{"formula": "MnLiO", "sg": "#139", "xc": "DFT (PBE)", "E_f [eV atom⁻¹]": -1.28}
{"formula": "ReO2I2", "sg": "P4/mmm", "xc": "r2SCAN+rVV10", "E_f [eV atom⁻¹]": -0.94}
{"formula": "LaPdCu", "sg": "Pnma", "xc": "DFT (r2SCAN)", "E_f [eV atom⁻¹]": -0.56}
{"formula": "PrMo2Si2C", "sg": "P4/mmm", "xc": "DFT (PBE)", "E_f [eV atom⁻¹]": -0.44}
{"formula": "Ga2Cr", "sg": "#191", "xc": "DFT (PBE)", "E_f [eV atom⁻¹]": 0.14}
{"formula": "Y4AsP3", "sg": "#166", "xc": "r2SCANh", "E_f [eV atom⁻¹]": -1.89}
{"formula": "manganese monoxide", "sg": "#160", "xc": "r2SCAN+U", "E_f [eV atom⁻¹]": -1.88, "measured": "MnO (Fm-3m): formation enthalpy -90.8 kcal/mol (298 K)"}
{"formula": "Pt3RhMg4", "sg": "#123", "case": "NSP calculation", "xc": "DFT (r2SCAN)", "E_f [eV atom⁻¹]": -0.80}
{"formula": "zinc blende cobalt monoxide", "xc": "DFT (r2SCAN)", "E_f [eV atom⁻¹]": -1.12, "measured": "CoO (Fm-3m): formation enthalpy -237.7 kJ/mol (298 K, Kubaschewski thermochemical tables)"}
{"formula": "PdMnLiGe", "sg": "#216", "xc": "DFT (PBE)", "E_f [eV atom⁻¹]": -0.31}
{"formula": "Pt5FeMnZr", "sg": "#123", "xc": "DFT (r2SCAN)", "E_f [eV atom⁻¹]": -0.82}
{"formula": "RbSnBi", "sg": "P63mc", "xc": "hybrid DFT (HSE06)", "E_f [eV atom⁻¹]": -0.30}